Calculated properties

1. Cd2CoO4 (Fd-3m): r2SCAN+U net magnetization 0.00 μB per atom
2. Al4C4Ti (P-3m1): DFT (PBE) formation energy per atom -0.19 eV atom⁻¹
3. Ir5MnSnZn3 (R3m): r2SCAN meta-GGA crystal density 15.48 g/cm3, cohesive energy (E_coh) 4.91 eV atom⁻¹, density of states at the Fermi energy 0.35 per eV per atom
4. CoF6Mn (P-1): r2SCAN+U crystal density 4.02 g/cm3
5. CrHO2 (P213): r2SCAN+rVV10 mean atomic volume 7.4 Å³/atom; vs lab value: CrHO2 (Pmn21): volume 7.82 Å³/atom (diffraction)
6. rock-salt AgCl (Fm-3m): DD-RSH-CAM with spin-orbit coupling calculated E_gap 3.53 eV; vs lab value: band gap 3.2 eV (indirect)
7. YTh6Au3 (P63mc): r2SCAN meta-GGA mean atomic volume 29.4 Å³/atom
8. AlCo4Mn2Nb (P4/mmm): r2SCAN meta-GGA largest local moment 3.39 μB, saturation magnetization 1.19 T, absolute spin polarisation at the Fermi level 63 %, energy change from FM to the most stable non-FM ordering 123.2 meV per magnetic atom
9. Na3As-type Na3P: HSEsol net magnetization 0.00 μB per atom
10. Al3C3Y (P63/mmc): r2SCAN+rVV10 mean atomic volume 12.4 Å³/atom
11. BaMnP2Zn (P4/nmm): r2SCAN meta-GGA crystal density 4.98 g/cm3, energy relative to the most stable decomposition products 14 meV per atom, cohesive energy (E_coh) 3.64 eV atom⁻¹
12. InNi2Th2 (P4/mbm): DFT (PBEsol) mean atomic volume 20.9 Å³/atom